Task: estimate the DFT-HSE06 result for t-tellurium (-0.5% biaxial strain in the (10-10) plane).
Answer: calculated band gap 0.36 eV
In experiments on unstrained Te (trigonal, P3121), the band gap is 0.32 eV (quoted from earlier literature).

Task: estimate the DFT-r2SCAN result for orthorhombic CSi7 in Amm2.
Answer: volume 17.4 Å³/atom

Q: What does DFT-PBE give for rhombohedral Li2VNbO6 in R3 (remark: doubtful)?
A: The hole mass (harmonic mean over directions) is 3.034 m_e.

Q: What does DFT-PBEsol give for monoclinic ScInGa2O6 in Cm?
A: The formation energy is -2.21 eV/atom.

Task: estimate the DFT-PBE result for rutile VO2 in P42/mnm.
Answer: lattice constant a 4.584 Å, lattice constant c 2.838 Å, density 4.619 g/cm³ and mean distance to the nearest neighbour 1.922 Å
As measured, it has a = 4.555, c = 2.851 Å (rutile, metallic phase, above transition temperature) and a density of 4.65 g/cm³ (tetragonal, theoretical density).

Task: estimate the DFT-PBEsol result for rhombohedral Pb4SnS4Te in R3m (+4.5% uniaxial strain along [010]).
Answer: energy relative to the unstrained cell 9.665 meV/atom and uniaxial stress, positive in tension 2.588 GPa

Task: estimate the GLLB-SC result for geikielite (MgTiO3) in R-3 (at 2.5 GPa) (remark: doubtful).
Answer: electron effective mass 4.51 m_e

Task: estimate the PET-MAD-S 1.6 (machine-learned potential) result for trigonal ordered Mg0.5Cd0.5Se0.5Te0.5 in P3m1.
Answer: shear modulus (Hill average) 13.21 GPa, Young's modulus (Hill average) 35.73 GPa, elastic constant C11 58.21 GPa, elastic constant C12 32.21 GPa, elastic constant C13 27.64 GPa and elastic constant C33 70.64 GPa

Task: estimate the PBE+D3 result for 15R-silicon carbide in R3m.
Answer: hole mass (harmonic mean over directions) 0.618 m_e
Experimentally, SiC (4H, P63mc) has a hole mass of 1 m_e (density-of-states).

Q: What does PET-OMAD-S (machine-learned potential) give for tetragonal Sc2In3GaN6 in P4mm?
A: The volume is 11.7 Å³/atom.

Q: What does DFT-PBE give for zincblende gallium nitride (at 2 GPa)?
A: The volume is 11.7 Å³/atom.
In the lab, GaN (P63mc) at ambient pressure shows a volume of 11.52 Å³/atom (diffraction).

Q: What does DFT (LDA) give for B2NP in R3m (+0.8% biaxial strain in the (11-20) plane)?
A: The volume is 8.6 Å³/atom.

Q: What does DFT-PBEsol give for CaF2-type nickel disilicide?
A: The volume is 13.1 Å³/atom.
As measured, it has a volume of 13.17 Å³/atom (diffraction).

Task: estimate the DFT-PBEsol result for Li2BiAsO6 in P4/m.
Answer: volume 11.1 Å³/atom

Q: What does DFT-PBEsol give for AgInI2 in I4/mcm (+2% biaxial strain in the (110) plane)?
A: The volume is 32.0 Å³/atom.

Task: estimate the DFT-PBEsol result for hexagonal InBN2 in P-6m2 (remark: without LO-TO splitting).
Answer: highest zone-center phonon 812 cm-1